{"formula": "ScCu2InO4", "sg": "No. 164", "xc": "HSE06", "calculated electronic band gap [eV]": 2.12}
{"formula": "In2Ga5AlN8", "sg": "No. 156", "case": "+1.6% biaxial strain in the (0001) plane, other dimensions held", "xc": "PBE", "calculated electronic band gap [eV]": 0.58}
{"formula": "FeCoPtNi", "sg": "Pmmm", "case": "at 6 GPa", "xc": "r2SCAN", "calculated electronic band gap [eV]": 0.00}
{"formula": "InGaN2", "sg": "No. 156", "case": "+2% biaxial strain in the (0001) plane", "xc": "GW (G₀W₀@PBEsol)", "calculated electronic band gap [eV]": 0.95, "expt.": "In0.5Ga0.5N (alloy, wurtzite, P63mc): band gap 1.75 eV (film, 295 K, optical absorption)"}
{"formula": "cubic Laves phase CaAl2", "case": "at 1 GPa", "xc": "r2SCAN", "calculated electronic band gap [eV]": 0.00}
{"formula": "Ta3W2Ru5", "sg": "P2/m", "case": "at 4 GPa", "xc": "LDA (VWN)", "calculated electronic band gap [eV]": 0.00}
{"formula": "Mg2GeSiN4", "sg": "No. 82", "xc": "HSE06@PBE", "calculated electronic band gap [eV]": 4.81}
{"formula": "wolframite-type MgWO4", "sg": "No. 13", "case": "+0.8% biaxial strain in the (100) plane", "xc": "AM05", "calculated electronic band gap [eV]": 3.18, "expt.": "unstrained MgWO4 (wolframite, P2/c): band gap 4.06 eV (direct, optical absorption)"}
{"formula": "Y2Se2Te", "sg": "No. 119", "xc": "PBEsol", "calculated electronic band gap [eV]": 0.42}
{"formula": "MoSTe", "sg": "No. 160", "case": "+1.5% biaxial strain in the (0001) plane", "xc": "GW (G₀W₀@PBE)", "calculated electronic band gap [eV]": 0.62}
{"formula": "Sc3AlN4", "sg": "No. 65", "case": "+1% uniaxial strain along [001]", "xc": "HSE06", "calculated electronic band gap [eV]": 1.23}
{"formula": "zinc blende ZnS", "case": "+2.4% uniaxial strain along [111]", "xc": "PBE", "calculated electronic band gap [eV]": 2.10, "expt.": "unstrained ZnS (β, F-43m): band gap 3.54 eV (300 K)"}
{"formula": "CsVBr3", "sg": "No. 194", "xc": "PBEsol", "calculated electronic band gap [eV]": 0.23}
{"formula": "BaAgBi", "sg": "No. 194", "case": "at 0.5 GPa", "xc": "mBJ", "calculated electronic band gap [eV]": 0.00}
{"formula": "Cd5Se2Te3", "sg": "No. 8", "xc": "r²SCAN+D4", "calculated electronic band gap [eV]": 0.96, "expt.": "CdSe0.4Te0.6 (alloy): band gap 1.32 eV (minimum of gap versus composition)"}
{"formula": "TaRuRhCo", "sg": "No. 47", "xc": "LDA (VWN)", "calculated electronic band gap [eV]": 0.00}
{"formula": "Li2La2Ti3O10", "sg": "No. 139", "case": "at 12 GPa", "xc": "PBEsol+U", "calculated electronic band gap [eV]": 2.29, "expt.": "Li2La2Ti3O10 (I4/mmm) at ambient pressure: band gap 3.64 eV (powder)"}
{"formula": "Al4PAs3", "sg": "Amm2", "case": "+3.6% shear strain between [001] and [010]", "xc": "HSE06@PBE", "calculated electronic band gap [eV]": 1.77}
{"formula": "Hf2CoRu3Si4", "sg": "No. 21", "xc": "PBE", "calculated electronic band gap [eV]": 0.00}
{"formula": "InAlO3", "sg": "No. 155", "xc": "revPBE", "calculated electronic band gap [eV]": 2.83}
{"formula": "Ga2AlAs3", "sg": "No. 44", "xc": "HSE06@PBE", "calculated electronic band gap [eV]": 1.41}
{"formula": "σ-Ta2Al", "case": "at 5 GPa", "xc": "PBEsol", "calculated electronic band gap [eV]": 0.00, "expt.": "Ta2Al (P42/mnm) at ambient pressure: band gap 0 eV (metallic, no gap)"}
{"formula": "Lu2CrN2O2", "sg": "No. 187", "case": "at 3 GPa", "xc": "PBEsol", "calculated electronic band gap [eV]": 0.00}
{"formula": "PbSnO3", "sg": "No. 99", "xc": "AM05", "calculated electronic band gap [eV]": 1.16, "expt.": "PbSnO3 (Fd-3m): band gap 2.8 eV (powder, UV-vis diffuse reflectance)"}